Simulation summary

DFT (LDA) gives Cu2MnGeS4 [I-4] a maximum site-projected spin moment of 3.929 μB. In experiments on Cu2MnGeS4 (Pmn21), the ordered moment is 4.3 μB (for Mn, neutron diffraction).
hybrid DFT (HSE06) gives Ag2FeInO4 [C2/m, no. 12] a maximum site-projected spin moment of 4.203 μB.
DFT (PBEsol) predicts that RbCrS2 [R3m] (-1% biaxial strain in the (10-10) plane) has a maximum site-projected spin moment of 2.834 μB, a strain energy per atom of 1.607 meV atom⁻¹ and a mean in-plane normal stress in the tension-positive convention of -1.255 GPa.
r2SCAN+rVV10 predicts that BaSrLaRuO6 [R3, no. 146] (+3% uniaxial strain along [11-20], other dimensions held) (remark: not the ground state) has a maximum site-projected spin moment of 1.810 μB.
EV93 gives Sr2MnSO6 [Fm-3m] (remark: not the ground state) a maximum site-projected spin moment of 4.431 μB.
DFT (LDA) gives Rb4IrO4 [C2/m, no. 12] a maximum site-projected spin moment of 1.538 μB.
N12-SX gives BaMnSO [P21/m] (+2% biaxial strain in the (010) plane) a maximum site-projected spin moment of 4.186 μB.
DFT (r2SCAN) predicts that Sr2Mn2OTe2F2 [I4/mmm, no. 139] (on the lattice of Sr2Mn2OSe2F2) has a maximum site-projected spin moment of 4.044 μB.
optB86b-vdW+U gives Li2CrInO4 [C2/m, no. 12] a maximum site-projected spin moment of 2.891 μB.
r2SCAN-L gives KCoO2 [P4/nmm, no. 129] (remark: not the ground state) a maximum site-projected spin moment of 2.827 μB.
LMBJ predicts that LiRuF6 [P312] (+1% biaxial strain in the (11-20) plane) has a maximum site-projected spin moment of 2.376 μB.
HSE12s predicts that BaCoSiO6 [P312, no. 149] (on the lattice of BaIrSiO6) (remark: doubtful: the run may have ended in a false, metastable or unconverged electronic or spin state) has a maximum site-projected spin moment of 2.405 μB.
DFT (LDA) gives Ca2FeO3 [P-3m1, no. 164] a maximum site-projected spin moment of 3.675 μB.
PBEsol+SOC gives MnO [R3m, no. 160] a maximum site-projected spin moment of 4.022 μB and a maximum absolute local orbital moment of 0.002 μB. Experiment gives MnO (Fm-3m) an ordered moment of 5 μB (for Mn, neutron diffraction).
HISS gives MnPtBr6 [R-3, no. 148] a maximum site-projected spin moment of 4.704 μB.
r2SCANh predicts that GdVO4 [P2/c, no. 13] (on the lattice of GdTaO4) has a maximum site-projected spin moment of 6.957 μB.